DFT results

Calculations on Hf2PbSi (Pmn21, No. 31) with HSE (remark: doubtful: the step to a band edge, which was taken from another method's bands, may not hold here) yield a calculated band-gap energy of 0.00 eV.

Calculations on a neutral vacant O site (site 5 of 6) in ordered Mg0.5Zn0.5O (P3m1, No. 156) (48-atom supercell, referenced to the pure elements) with r2SCAN+rVV10 (remark: doubtful: it includes the strain energy of another functional's geometry) yield an energy of formation of 5.94 eV.

With rVV10, we obtain for a nanosheet of NiBr2 (nickel(II) bromide) (R-3m, No. 166) (1 layer thick) an electron affinity (EA) of 5.34 eV.

With PET-OMat-S (machine-learned potential), we obtain for a Hg-for-Al substitution (site 2 of 3) in In2GaAl3N6 (P3m1, No. 156) (1 out of 9) a substitution energy E_sub of 5.64 eV.

Calculations on SrMgSe2 (P4/mmm, No. 123) with GGA-PBEsol yield an elastic-constant Debye temperature T_D of 303.8 K.

Calculations on L10 CoPd with MEAM (force field) yield a cell volume per atom of 12.9 Å³/atom.

Calculations on a S-for-Br substitution in Mg3F2Br4 (I4/mmm, No. 139) (1 out of 16) with MACE-MPA-0 (machine-learned potential) yield a substitution energy E_sub of 1.58 eV.

With revTPSS, we obtain for a neutral O self-interstitial in Sn2GeSiO8 (Cmm2, No. 35) (48-atom supercell, referenced to the pure elements) (remark: doubtful: it includes the strain energy of another functional's geometry) an energy of formation of 2.60 eV.

Calculations on rock-salt manganese(II) oxide with PET-OMat-S (machine-learned potential) (remark: not the ground state) yield a cell volume per atom of 11.5 Å³/atom. Measurements on MnO (Fm-3m) find a volume of 10.98 Å³/atom (diffraction).

Calculations on the (10-11) surface of TiO2 (P6222) (3.9 Å film) with HSE yield a calculated minimum direct band gap of 4.275 eV. In the lab, bulk TiO2 (anatase, I41/amd) shows a smallest direct gap of 3.5 eV.

Calculations on the (10-10) surface of Hf2S (dihafnium sulfide) (P63/mmc, No. 194) (11.7 Å thick) with revPBE yield a vacuum work function of 3.82 eV.

With GGA-PBE, we obtain for the (0001) surface of hcp Ag (P63/mmc) (7.2 Å film) an average distance from each atom to its closest neighbor of 2.918 angstrom, an extent of the slab's atomic coordinates along the surface normal of 4.748 angstrom and a closest atom–atom distance of 2.918 angstrom.